DFT results

r2SCAN meta-GGA gives O5RbY3 (Pnma, no. 62) a mean atomic volume of 17.1 Å3/atom.
r²SCANh predicts that AsBePSi (Cc, no. 9) has a mean atomic volume of 17.7 Å3/atom.
PBE0 predicts that CaO8V2Zr (I-4m2, no. 119) has a mean atomic volume of 12.5 Å3/atom.
r²SCANh predicts that AsSbSnZn (Cc, no. 9) has a mean atomic volume of 28.1 Å3/atom.
r2SCAN meta-GGA gives Mn2CoB2 (P4/mbm) a mean atomic volume of 9.1 Å3/atom.
r²SCAN+rVV10 predicts that MnAl2Si (P63/mmc) has a mean atomic volume of 13.6 Å3/atom.
r²SCAN+rVV10 gives BiInTe (P-3m1) a mean atomic volume of 36.6 Å3/atom.
r2SCAN meta-GGA gives BaCaO6Ti2 (Pmm2, no. 25) a mean atomic volume of 12.4 Å3/atom.
r²SCAN+rVV10 predicts that zinc-blende GeSn has a mean atomic volume of 28.4 Å3/atom.
r²SCAN+rVV10 predicts that AuRuSb6 (C2/m, no. 12) has a mean atomic volume of 26.4 Å3/atom.
optB86b-vdW predicts that Na2Pb3S4 (C2/m, no. 12) has a mean atomic volume of 27.5 Å3/atom.
r²SCAN+rVV10 predicts that Ta3S2 (I4/mmm) has a mean atomic volume of 17.3 Å3/atom. Experiment gives Ta3S2 (Aem2) a volume of 18.05 Å³/atom (diffraction).
r2SCAN meta-GGA gives ReOs (P-6m2) a mean atomic volume of 14.3 Å3/atom.
r2SCAN meta-GGA gives AgO16Sn12Sr3 (P1, no. 1) a mean atomic volume of 18.8 Å3/atom.
r2SCAN meta-GGA gives EuGdP2Pd2 (P63/mmc, no. 194) a mean atomic volume of 20.0 Å3/atom.
r2SCAN meta-GGA predicts that NbPSe (Immm, no. 71) has a mean atomic volume of 17.6 Å3/atom. Experiment gives it a volume of 17.15 Å³/atom (diffraction).